[PET-MAD-S 1.6 (machine-learned potential)] Ta3W4 [R3]: formation energy = -0.06 eV/atom
[r²SCAN] Pb4C3Ge [Amm2], -3% biaxial strain in the (010) plane, other dimensions held: density of states within about 0.2 eV of the Fermi level = 0.160 states/eV per atom, mean in-plane stress, positive in tension = -5.633 GPa
[LAK] MnSn2 [I4/mcm]: magnetic moment = 0.88 μB/atom
[rigid-ion Morse (force field)] Sn2GeSiO8 [Cmmm], -0.5% biaxial strain in the (010) plane: energy relative to the unstrained cell = 1.104 meV/atom, mean in-plane stress, positive in tension = -3.454 GPa
[GGA-PBE] InAlO3 [R32]: calculated band gap = 2.63 eV
[GGA-PBEsol] LiAu2 [P-3m1]: volume = 15.7 Å³/atom
[HSE06@PBE] GaAlAsSb [R3m]: calculated band gap = 0.81 eV
[r2SCAN+D3(BJ)] GaBNP [P-6m2]: hole mass (harmonic mean over directions) = 0.257 m_e
[GGA-PBE] Hg2CdTe3 [Imm2]: density = 6.754 g/cm³, mean distance to the nearest neighbour = 2.874 Å, lattice constant a = 4.712 Å, lattice constant b = 14.11 Å, lattice constant c = 6.631 Å, mean distance from the Cd site to its 4 nearest neighbours = 2.870 Å
[r²SCAN] rutile VO2 [P42/mnm] (remark: doubtful: it includes the strain energy of another functional's geometry): formation energy = -2.64 eV/atom [observed: formation enthalpy = -713 kJ/mol (tetragonal)]
[GGA-PBE] TaAl2 [P6/mmm]: density of states within about 0.2 eV of the Fermi level = 0.661 states/eV per atom, mean Fermi velocity = 3.944 10⁵ m/s, Drude plasma energy (mean over directions) = 4.782 eV, Drude plasma energy (in the basal plane) = 4.645 eV, Drude plasma energy (along c) = 5.043 eV, resistivity times mean free path, ρλ (mean over directions) = 10.72 10⁻¹⁶ Ω m²
[DFT-LDA] MgCu2SiO4 [P-3m1] (remark: doubtful): density of states within about 0.2 eV of the Fermi level = 0.342 states/eV per atom
[GGA-PBEsol] LaAg2AlO4 [C2/m], at 10 GPa: lattice constant a = 12.01 Å, lattice constant b = 3.125 Å, lattice constant c = 5.800 Å, density = 6.827 g/cm³, mean distance to the nearest neighbour = 1.978 Å, mean distance from the Ag site to its 2 nearest neighbours = 2.000 Å
[GGA-PBE] C54 TiSi2 [Fddd], +1.2% uniaxial strain along [010] (remark: doubtful: the average over energy may be far from the value at the Fermi level itself, and can even change the other way): density of states within about 0.2 eV of the Fermi level = 0.377 states/eV per atom
[GGA-PBE] hexagonal-diamond Ge (remark: without LO-TO splitting): highest zone-center phonon = 277 cm-1 [observed: highest zone-centre phonon = 299 cm⁻¹ (4-layer polytype, powder, Raman)]
[GGA-PBEsol] Mg2SnZnO4 [I4mm], at 4 GPa (remark: doubtful): hole mass (harmonic mean over directions) = 1.438 m_e